Computed values

SrCu3S4 (space group Cmmm) by DFT (r2SCAN) -> volumetric mass density 3.838 g/cc, average nearest-neighbor distance ⟨d_NN⟩ 2.377 Å, cell length a 6.545 Å, unit-cell edge length b 12.87 Å, unit cell dimension c 4.177 Å, S–neighbour distance averaged over the 3 closest atoms 2.273 Å
InAl3P4 (space group Pmm2) by DFT (PBEsol) (remark: without LO-TO splitting) -> highest-frequency Γ mode without LO–TO splitting 438 cm-1
ZrS2 (space group R-3m), +1% biaxial strain in the (0001) plane by HSE06+D3(BJ) -> calculated VBM–CBM gap 1.65 eV; vs experimental value: unstrained ZrS2 (phase not stated): band gap = 1.68 eV (single crystal, 298 K, indirect, E perpendicular to c, optical transmission)
InTe (space group R-3m) by MN12-SX -> calculated direct gap E_g,dir 0.546 eV; vs experimental value: InTe (tetragonal TlSe-type, I4/mcm): band gap = 0.4 eV (77 K, scanning tunnelling spectroscopy)
SrAlSn (space group P-6m2) by DFT-LDA -> average DOS within approximately ±0.2 eV of the Fermi level 0.376 states/eV per atom, ⟨v_F⟩ 6.498 10⁵ m/s
Al2Se5 (space group C2/m), [010] axis strained uniaxially by -2% by r2SCAN+rVV10 -> volume 24.7 Å3/atom
Mg2LaAg (space group F-43m) by hybrid DFT (HSE06) -> volume 24.7 Å3/atom
Mg2Zn3CdSe4Te2 (space group P1) by DFT (PBEsol) (remark: without LO-TO splitting) -> highest-frequency Γ mode without LO–TO splitting 287 cm-1
W2O2ClF5 (space group C2/m) by DFT-LDA -> average DOS within approximately ±0.4 eV of the Fermi level 0.563 states/eV per atom
RbKLaYO4 (space group P2/m) by CAM-B3LYP -> calculated VBM–CBM gap 7.98 eV
Na2CaGeCl6 (space group R3), pressure: 2 GPa by HSEsol -> calculated VBM–CBM gap 4.99 eV
NaFeS3 (space group R-3), +1% biaxial strain in the (0001) plane by hybrid DFT (HSE06) -> volume 19.3 Å3/atom
RbInC2O6 (space group R-3) by DFT (PBEsol) (remark: doubtful) -> harmonic average of the effective mass of holes over crystal directions 3.531 m_0
Ba2CuAgC (space group P4/mmm) by SOGGA -> average DOS within approximately ±0.2 eV of the Fermi level 0.436 states/eV per atom
Zr4SiC2Sb (space group P-6m2) by MACE-MPA-0 (machine-learned potential) -> bulk modulus B_0 152 GPa
Ta2WMo2 (space group I4mm) by hybrid DFT (HSE06) -> average DOS within approximately ±0.2 eV of the Fermi level 0.480 states/eV per atom